DFT results

Q: What does LDA+U give for a (11-20) slab of ilmenite-type MgO3Ti (slab thickness = 7.6 Å)?
A: The ionization potential is 6.95 eV.

Q: What does HSE06@PBE give for Mg8ZnCdO10 [C2/m]?
A: The calculated E_gap is 4.30 eV.

Task: estimate the PBE+U result for a (100) slab of CoF2 [P42/mnm] (slab thickness = 4.6 Å) (remark: doubtful: it includes the strain energy of another functional's geometry).
Answer: E_surf 1.50 J/m^2

Task: estimate the HSE06 hybrid DFT result for a Ga-on-Mn substitution (Ga(Mn)) in MgMnSeTe [Pm] (site fraction 1/8) (remark: doubtful: the moment doesn't fit the electron count, so bands are partly filled on this k-mesh).
Answer: calculated energy gap between occupied and unoccupied states 0.000 eV, net μ_spin per cell 5 μ_B and largest atomic spin magnetic moment 4.459 μ_B

Task: estimate the PBE+D3 result for Al2PAs [Pmn21].
Answer: average volume per atom 22.1 Å³ per atom

Task: estimate the DFT (PBEsol) result for Mo4Nb2Ti [Cm].
Answer: a-axis length 4.514 Å, b-axis lattice constant 3.168 Å and c-axis length 15.80 Å

Q: What does r2SCAN meta-GGA give for a Ga-on-Zn substitution (Ga(Zn)) in ordered Mg0.5Zn0.5O [R-3m] (site fraction 1/8)?
A: The a-axis length is 3.011 Å, the c-axis length is 29.50 Å, the ⟨dNN⟩ (dopant site, 6-fold coordination) is 2.070 Å and the per-atom volume change ΔV/V0 is 1.526 %.

Task: estimate the DFT-LDA result for ordered GeS0.5Te0.5 [Cm].
Answer: heat of formation -0.18 eV atom⁻¹

Q: What does HSE06@PBE give for In2GaAlO6 [R3]?
A: The calculated widest gap in the density of states around EF is 3.449 eV and the calculated energy gap between occupied and unoccupied states is 3.449 eV.

Task: estimate the PBE+D3(BJ) result for a sheet of SnSSe [C2/m] (1 layer).
Answer: heat of formation -0.38 eV atom⁻¹

Q: What does DFT (PBEsol) give for the (010) surface of Pb2ZrTiO6 [Amm2] (12.0 Å film)?
A: The calculated E_gap is 2.36 eV.

Q: What does PBE+D3(BJ) give for a Cl-on-Se substitution (Cl(Se)) in PtSeTe [P3m1] (site fraction 1/9)?
A: The substitution energy E_sub is 0.27 eV.

Task: estimate the r2SCAN meta-GGA result for Ni12PdPt2 [C2/m] (remark: doubtful: the cells may be in different spin or electronic states, so their differences needn't come from the stated change).
Answer: electronic density of states near the Fermi level (within about 0.4 eV) 1.035 states/eV per atom, spin polarization near EF -68.88 % and largest atomic spin magnetic moment 0.887 μ_B

Q: What does DFT (PBEsol) give for CHfNTa [P1]?
A: The electronic density of states near the Fermi level (within about 0.4 eV) is 0.256 states/eV per atom.

Q: What does DFT (PBEsol) give for the (010) surface of TiPdSi2 [Pmc21] (9.5 Å film)?
A: The electronic density of states near the Fermi level (within about 0.2 eV) is 0.560 states/eV per atom.

Task: estimate the DFT (PBE) result for a film with its surfaces parallel to the (010) planes of Al2BeNi3 (parent-cubic {110} orientation, thickness of about 12 Å, with replacement of the outermost aluminum by indium).
Answer: mean nearest-neighbour distance 2.366 Å, thickness t measured between outermost atomic centres 11.09 Å and nearest-neighbor distance between a substituted site and the rest of the film 2.598 Å

Task: estimate the rev-vdW-DF2 result for the (111) surface of LuPd3 [Pm-3m] (6.9 Å film).
Answer: electronic density of states near the Fermi level (within about 0.2 eV) 0.527 states/eV per atom

Q: What does r2SCAN meta-GGA give for thenardite (Na2SO4) [Fddd]?
A: The a-axis length is 5.856 Å, the b-axis lattice constant is 9.732 Å and the c-axis length is 12.27 Å.
Experiment gives it a = 5.868, b = 9.829, c = 12.302 Å (diffraction, on the paper's own axes).

Q: What does PW91 give for the (010) surface of In3PAsSb [Imm2] (6.5 Å film) (remark: doubtful: the gap is so narrow that the bands may be crossed or inverted)?
A: The calculated lowest direct band-gap energy E_dir is 0.667 eV.

Q: What does WC give for a (010) slab of ordered W0.5Mo0.5Si2 [Cmmm] (slab thickness = 15.8 Å)?
A: The E_vac − EF is 4.49 eV.

Task: estimate the PBE+D3(BJ) result for Au4Br3N3 [C2] (remark: doubtful: it includes the strain energy of another functional's geometry).
Answer: heat of formation 0.83 eV atom⁻¹

Q: What does WC give for a neutral vacancy on the Cd sublattice (V(Cd)) (site 4 of 4) in Cd4Hg2STe5 [P3m1] (relative to the pure elements, supercell of 36 atoms) (remark: doubtful: it includes the strain energy of another functional's geometry)?
A: The E_form is 2.97 eV.

Q: What does DFT (PBE) give for WSiC2 [P63mc]?
A: The heat of formation is 0.31 eV atom⁻¹.

Q: What does HSE03 give for a (10-10) slab of wurtzite AlAs (slab thickness = 13.9 Å)?
A: The calculated lowest direct band-gap energy E_dir is 2.156 eV.
When bulk AlAs (F-43m) is measured, the smallest direct gap is 3.02 eV (300 K).